Simulation summary

r2SCAN run on Rh2CrSn (I4/mmm, #139) finished: largest atom-resolved magnetic moment = 3.11 μ_B, μ_0M_s = 0.00 T, absolute spin polarisation at the Fermi level = 0.00 %, FM stabilisation energy against the most favourable competing order = -123 meV per magnetic atom
r2SCAN run on MgCo16Ru47 (Cm, #8) finished: largest atom-resolved magnetic moment = 1.39 μ_B, μ_0M_s = 0.01 T, absolute spin polarisation at the Fermi level = 0.00 %
r2SCAN run on Mn2TiO6 (P-31m, #162) finished: largest atom-resolved magnetic moment = 2.41 μ_B, μ_0M_s = 0.00 T, FM stabilisation energy against the most favourable competing order = -20 meV per magnetic atom
r2SCAN run on Zr2Ti2Co2Ga5 (P2/m, #10) finished: largest atom-resolved magnetic moment = 0.87 μ_B, μ_0M_s = 0.00 T, absolute spin polarisation at the Fermi level = 0.00 %, FM stabilisation energy against the most favourable competing order = -19 meV per magnetic atom
r2SCAN run on VMnFe4Si2 (R-3m) finished: largest atom-resolved magnetic moment = 3.00 μ_B, μ_0M_s = 0.54 T, absolute spin polarisation at the Fermi level = 100 %, FM stabilisation energy against the most favourable competing order = 7 meV per magnetic atom
r2SCAN run on Sr2Ni9Sn (Cmmm, #65) (remark: the magnetic order is undecided) finished: largest atom-resolved magnetic moment = 0.65 μ_B, μ_0M_s = 0.19 T, absolute spin polarisation at the Fermi level = 55 %, FM stabilisation energy against the most favourable competing order = 1 meV per magnetic atom
r²SCAN+rVV10 run on MoF3 (molybdenum trifluoride) (R-3c, #167) finished: largest atom-resolved magnetic moment = 1.68 μ_B, μ_0M_s = 0.00 T, FM stabilisation energy against the most favourable competing order = -32 meV per magnetic atom [experiment: ordered moment 3 μB (distorted ReO3 type, for Mo)]
revTPSS run on CaCr4C4 (I4/m, #87) finished: largest atom-resolved magnetic moment = 0.49 μ_B, μ_0M_s = 0.26 T, absolute spin polarisation at the Fermi level = 27 %, FM stabilisation energy against the most favourable competing order = 6 meV per magnetic atom
r2SCAN run on TaMn3Pt12 (P4/mmm, #123) (remark: the magnetic order is undecided) finished: largest atom-resolved magnetic moment = 4.13 μ_B, μ_0M_s = 0.68 T, absolute spin polarisation at the Fermi level = 16 %, FM stabilisation energy against the most favourable competing order = 1 meV per magnetic atom
r2SCAN run on Ti2CuGa (P4/mmm, #123) (remark: the magnetic order is undecided) finished: largest atom-resolved magnetic moment = 0.71 μ_B, μ_0M_s = 0.35 T, absolute spin polarisation at the Fermi level = 13 %, FM stabilisation energy against the most favourable competing order = 2 meV per magnetic atom
r2SCAN run on Fe4Ni (Fmmm, #69) finished: largest atom-resolved magnetic moment = 2.84 μ_B, μ_0M_s = 2.31 T, absolute spin polarisation at the Fermi level = 66 %, FM stabilisation energy against the most favourable competing order = 36 meV per magnetic atom [experiment: Fe0.8Ni0.2 (alloy): saturation moment per atom 2.22 μB]
r2SCAN run on Fe5Al4Si (C2/m, #12) finished: largest atom-resolved magnetic moment = 2.00 μ_B, μ_0M_s = 0.00 T, absolute spin polarisation at the Fermi level = 0.00 %
r2SCAN run on CoV16Si7O56 (R-3) finished: largest atom-resolved magnetic moment = 0.74 μ_B, μ_0M_s = 0.01 T, FM stabilisation energy against the most favourable competing order = 356 meV per magnetic atom
r2SCAN run on CaTi7Co16Ge8 (Fm-3m, #225) finished: largest atom-resolved magnetic moment = 1.15 μ_B, μ_0M_s = 0.41 T, absolute spin polarisation at the Fermi level = 100 %, FM stabilisation energy against the most favourable competing order = 26 meV per magnetic atom
r2SCAN run on NiTi4V7O28 (R3, #146) (remark: the magnetic order is undecided) finished: largest atom-resolved magnetic moment = 2.02 μ_B, μ_0M_s = 0.09 T, FM stabilisation energy against the most favourable competing order = 0.0 meV per magnetic atom
r2SCAN run on CrAu4 (I4/m, #87) finished: largest atom-resolved magnetic moment = 3.79 μ_B, μ_0M_s = 0.00 T, absolute spin polarisation at the Fermi level = 0.00 %, FM stabilisation energy against the most favourable competing order = -97 meV per magnetic atom [experiment: ordered moment 3.2 μB (Au4X structure, for Cr, literature magnetic measurement)]
r2SCAN run on MnPd15Se32 (P-1, #2) (remark: the magnetic order is undecided) finished: largest atom-resolved magnetic moment = 4.16 μ_B, μ_0M_s = 0.05 T, FM stabilisation energy against the most favourable competing order = -1 meV per magnetic atom
r²SCAN+U+rVV10 run on MgNiSiO4 (Pnma, #62) finished: largest atom-resolved magnetic moment = 1.71 μ_B, μ_0M_s = 0.00 T, FM stabilisation energy against the most favourable competing order = -10 meV per magnetic atom
r²SCAN+U run on Ba24AlV7O40 (I-4m2, #119) (remark: the magnetic order is undecided) finished: largest atom-resolved magnetic moment = 0.72 μ_B, μ_0M_s = 0.02 T, FM stabilisation energy against the most favourable competing order = 0.0 meV per magnetic atom
r2SCAN run on Y3MgN2 (P63/mmc, #194) finished: largest atom-resolved magnetic moment = 0.08 μ_B, μ_0M_s = 0.00 T, absolute spin polarisation at the Fermi level = 0.00 %
r²SCAN+rVV10 run on Fe2Co13 (P-1, #2) finished: largest atom-resolved magnetic moment = 2.90 μ_B, μ_0M_s = 2.09 T, absolute spin polarisation at the Fermi level = 61 %, FM stabilisation energy against the most favourable competing order = 112 meV per magnetic atom
r2SCAN run on Hf3TaFe8 (P3m1, #156) finished: largest atom-resolved magnetic moment = 2.57 μ_B, μ_0M_s = 1.04 T, absolute spin polarisation at the Fermi level = 16 %, FM stabilisation energy against the most favourable competing order = 46 meV per magnetic atom [experiment: Hf3TaFe8 (P63/mmc): ordered moment 1.02 μB (for Fe, 2 K, neutron powder diffraction)]
r2SCAN run on Ca47MnSn16O16 (I4/mmm) (remark: the magnetic order is undecided) finished: largest atom-resolved magnetic moment = 4.18 μ_B, μ_0M_s = 0.03 T, FM stabilisation energy against the most favourable competing order = -1 meV per magnetic atom
r2SCAN run on La3IrPt (R3, #146) finished: largest atom-resolved magnetic moment = 0.03 μ_B, μ_0M_s = 0.02 T, absolute spin polarisation at the Fermi level = 1 %
r²SCAN+U+rVV10 run on Cs4Mn3Cl10 (I4/mmm, #139) finished: largest atom-resolved magnetic moment = 4.48 μ_B, μ_0M_s = 0.00 T, FM stabilisation energy against the most favourable competing order = -32 meV per magnetic atom
r²SCAN+U run on Ca12Fe4Al4Zr7GeSi4O48 (P1, #1) finished: largest atom-resolved magnetic moment = 3.78 μ_B, μ_0M_s = 0.00 T, FM stabilisation energy against the most favourable competing order = -10 meV per magnetic atom
r2SCAN run on NiPt8 (I4/mmm, #139) finished: largest atom-resolved magnetic moment = 1.27 μ_B, μ_0M_s = 0.25 T, absolute spin polarisation at the Fermi level = 13 %, FM stabilisation energy against the most favourable competing order = 15 meV per magnetic atom
r2SCAN run on MnRuAs (P-62m, #189) finished: largest atom-resolved magnetic moment = 3.90 μ_B, absolute spin polarisation at the Fermi level = 50 %, FM stabilisation energy against the most favourable competing order = 37 meV per magnetic atom
r2SCAN run on ScMn6Sn4Ge2 (P6/mmm, #191) finished: largest atom-resolved magnetic moment = 3.44 μ_B, μ_0M_s = 0.00 T, absolute spin polarisation at the Fermi level = 0.00 %, FM stabilisation energy against the most favourable competing order = -16 meV per magnetic atom
r2SCAN run on Zr2CrFe3 (Amm2, #38) finished: largest atom-resolved magnetic moment = 2.61 μ_B, μ_0M_s = 0.69 T, absolute spin polarisation at the Fermi level = 18 %, FM stabilisation energy against the most favourable competing order = -44 meV per magnetic atom
r2SCAN run on ZrMn6GaSi5 (P-6m2, #187) finished: largest atom-resolved magnetic moment = 2.28 μ_B, μ_0M_s = 0.00 T, absolute spin polarisation at the Fermi level = 0.00 %, FM stabilisation energy against the most favourable competing order = -4 meV per magnetic atom
r²SCAN+U run on GaMoO4 (I41md, #109) finished: largest atom-resolved magnetic moment = 0.54 μ_B, μ_0M_s = 0.00 T, FM stabilisation energy against the most favourable competing order = -9 meV per magnetic atom